Formula & Method & Calculated E$_{g}$ [eV] & lab value \\
\hline
cubic CaRuO$_{3}$ & DFT-LDA & 0.00 & CaRuO3 (Pnma): band gap 0 eV (a metal, no gap) \\